Simulation summary

We ran GGA-PBE on the lithium indium bismuth chloride LiInBiCl (space group P6̄m2) and found that its average band velocity magnitude at EF is 3.230 10⁵ m/s.
We ran GGA-PBEsol on the copper tantalum vanadium selenide Cu₆TaVSe₈ (space group P4̄m2) (+2% (001) biaxial strain, out-of-plane dimension fixed) and found that its me* is 1.37 mₑ.
We ran PET-OMat-S (machine-learned potential) on the yttrium scandium indium nitride YScInN₃ (space group Cm) and found that its volume is 13.2 Å³/atom.
We ran PET-MAD-S 1.6 (machine-learned potential) on Al₃B₅As₈ (space group Cm) (+1% isotropic strain within the (010) plane) and found that its volume is 17.6 Å³/atom.
When Hg₆Sb₃As (space group R3̄m) is calculated with HSEsol, the calculated electronic band gap is 0.00 eV.
We ran r2SCAN+rVV10+SOC on PbCdPF (space group P4/nmm) (remark: without LO-TO splitting) and found that its highest Γ-point phonon frequency is 296 cm^-1.
When a 2D form of VOBr (vanadium(III) oxide bromide) is calculated with HSE06, the highest spin magnetic moment among all atomic sites is 1.518 μ_B.
When the strontium nickel vanadium oxide Sr₃NiV₂O₉ (space group P3̄m1) is calculated with PBE+U, the magnetic moment is 0.13 μB per atom.
We ran GGA-PBE on Nb4MnAs (space group P4/mcc) and found that its ΔHf is -0.19 eV per atom.
When T2-MgAl₂C₂ (-1.6% isotropic strain within the (112̄0) plane) is calculated with PET-OMat-S (machine-learned potential), the strain-induced change in total energy is 5.699 meV/atom and the mean in-plane normal stress in the tension-positive convention is -5.022 GPa.
When intermetallic FePtNi₂ (space group Pmm2) (-3% isotropic strain within the (001) plane) is calculated with GGA-PBE, the magnetic moment is 1.17 μB per atom.
We ran GLLB-SC on GeSi₂N₄ (space group P2₁/m) and found that its hole effective mass mh* harmonically averaged over directions is 1.389 mₑ.
When ScZn₂Te₃Cl (space group P6̄m2) is calculated with optB88-vdW (remark: doubtful: the gap is so narrow that the bands may be crossed or inverted), the calculated direct band gap is 0.706 eV.
When a 2D form of MoSSe is calculated with GFN1-xTB (tight binding), the calculated electronic band gap is 1.27 eV.
When W₃MoS₇Se (space group P3m1) is calculated with PBE+D3(BJ), the hole effective mass mh* harmonically averaged over directions is 0.847 mₑ.
We ran GGA-PBEsol on CeNiSn (space group Pnma) (started as Pnma) and found that its volume is 20.3 Å³/atom. Experimentally, it has a volume of 21.77 Å³/atom (diffraction).